Computed values

Compound  Space group  Case  Theory  Remark  Result  observed
Ti3Zn2  I4/mmm  (105) surface  r²SCAN  -  surface energy 1.86 J/m2  -
B1 H5 Na2  Cm, no. 8  -  HSE  -  computed least direct gap 5.69 eV  -
B1 Mn2 Re1  Cmcm, no. 63  -  r²SCAN  -  volume 11.0 Å³/atom  -
Li4Ca3Si2N6  C2/m  -  r²SCAN  -  shear modulus 78 GPa; Young's modulus 188 GPa  -
Mn1 Ni7  Fm-3m, no. 225  j: 0.2, double counting: fixed, bands: pbesol, kelvin: 600  PBEsol+DMFT at 600 K with J = 0.2 eV and a fixed double counting, paramagnetic  -  paramagnet's gap by DMFT 0.0 eV; mass enhancement by DMFT 1.81; electronic heat capacity coefficient γ by DMFT, per formula unit 93.8 mJ/(mol K²); paramagnet's largest lasting local moment along one axis by DMFT 0.78 μB; largest instantaneous local moment along one axis by DMFT 1.85 μB  -
Cl2 Cr1 F1  C2/m, no. 12  -  the RPA on the spins' coupling (on r2SCAN+U's orbitals)  too small to rank the orders  lead of parallel spins by the RPA 0.0 meV per magnetic atom  -
Fe3 Ga2 Mn3  P-4m2, no. 115  (113) face  r²SCAN  -  work function 4.44 eV  -
Cu1 Na2 O7 P2  C2/c, no. 15  -  r2SCAN+U  -  net moment 0.00 μB/atom  -
BaMg2S3  Immm  (103) surface  r²SCAN  -  surface energy 0.63 J/m2  -
Bi1 Na3 O4  P2/c, no. 13  (10-1) face  r²SCAN  -  ionization energy 5.52 eV  -
N6 Ta1 Ti5  P63/mmc, no. 194  double counting: following, bands: r2scan, kelvin: 600  r2SCAN+DMFT at 600 K, paramagnetic  -  paramagnet's gap by DMFT 0.0 eV; mass enhancement by DMFT 1.19; electronic heat capacity coefficient γ by DMFT, per formula unit 12.5 mJ/(mol K²); lasting local moment by DMFT 0.11 μB; instantaneous local moment by DMFT 1.425 μB  -
Pb1 Sn1 Te2  R-3m, no. 166  -  rev-vdW-DF2  -  energy of formation -0.34 eV/atom  -
O7 Pb1 Ti3  P21/m, no. 11  (011) face  r²SCAN  -  surface energy 0.70 J/m2  -
Mn2 Pd7 Sn3  I4/mmm, no. 139  -  r²SCAN  -  largest atomic moment 4.20 μB; magnetisation 0.54 T; size of the spin polarisation at Fermi level 2 %; lead of parallel spins over the best other order 4 meV per magnetic atom  -
chalcopyrite CdSiAs2  I-42d  -  HSE  -  computed band gap 1.43 eV  band gap 1.55 eV
Al1 Co2  P-3m1, no. 164  -  r²SCAN  -  energy of formation -0.32 eV/atom  -
Gd4 Te7  P-4m2, no. 115  -  r²SCAN  the magnetic order is undecided  largest atomic moment 7.06 μB; magnetisation 0.96 T; size of the spin polarisation at Fermi level 8 %; lead of parallel spins over the best other order 1 meV per magnetic atom  -
Ag1 Sn3 Te4  Pm-3m, no. 221  -  r2SCAN+rVV10  -  shear modulus 22.5 GPa; Young's modulus 59 GPa  -
Bi1 Ga8 Sb7  F-43m, no. 216  -  r2SCAN+rVV10  -  shear modulus 34 GPa; Young's modulus 83 GPa  -
As2 Ca1 Cd2  P-3m1, no. 164  -  r2SCAN+rVV10  -  energy of formation -0.74 eV/atom  -
Al1 V1  Cmmm, no. 65  -  r2SCAN+DMFT at 600 K with a fixed double counting, paramagnetic  -  paramagnet's gap by DMFT 0.0 eV; mass enhancement by DMFT 1.29; electronic heat capacity coefficient γ by DMFT, per formula unit 3.7 mJ/(mol K²); largest instantaneous local moment along one axis by DMFT 1.84 μB; paramagnet's largest lasting local moment along one axis by DMFT 0.23 μB  -
beta-manganese dioxide  P42/mnm, no. 136  -  GGA-PBEsol  -  volume 9.0 Å³/atom  volume 9.21 Å³/atom (diffraction)
Ni9 O10 Zn1  P-1, no. 2  -  spin-polarised G0W0@HSE06 (with r2SCAN+U's spin-orbit coupling added)  -  splitting of the conduction edge between the spins by G0W0 from HSE06 with spin-orbit coupling 0.06 eV; band gap by G0W0 from HSE06 with spin-orbit coupling 4.55 eV; margin from the conduction edge up to the lowest empty d level by G0W0 from HSE06 with spin-orbit coupling 0.80 eV  -
Br1 Te1  C2/m, no. 12  -  rev-vdW-DF2  -  binding energy of chains 246 meV/Å; free chain's energy above the lowest solid 259 meV/Å  -
manganese orthotellurate  R-3, no. 148  -  r2SCAN+U  -  largest atomic moment 4.19 μB; magnetisation 0.00 T; lead of parallel spins over the best other order -15 meV per magnetic atom  -
Ag2 Er3 Ga9  Immm, no. 71  -  r²SCAN  -  volume 18.5 Å³/atom  -
orthorhombic perovskite calcium ruthenium trioxide  -  -  derived from VASP (r2SCAN) and from the RPA on formation and cohesion (on r2SCAN's orbitals)  -  excess of the RPA's formation energy over the functional's 0.13 eV per atom  -
Ca2 Ge3 Zn1  P63/mmc, no. 194  -  r²SCAN  -  energy of formation -0.57 eV/atom  -
Hf2 Si2 Zr1  P4/mbm, no. 127  -  r²SCAN  -  net moment 0.00 μB/atom  -
B1 Ca3 O3 Sb1  P63/mmc, no. 194  -  HSE  -  computed least direct gap 3.22 eV  -
Th6Mn23-type Zr6Fe23  -  -  r²SCAN  -  density 7.50 g/cm³; energy above competing phases 5 meV/atom; cohesive energy 5.01 eV/atom; states at Fermi level 0.58 per eV per atom  -
ScWTc2  Fm-3m  (221) surface  r²SCAN  -  surface energy 2.76 J/m2  -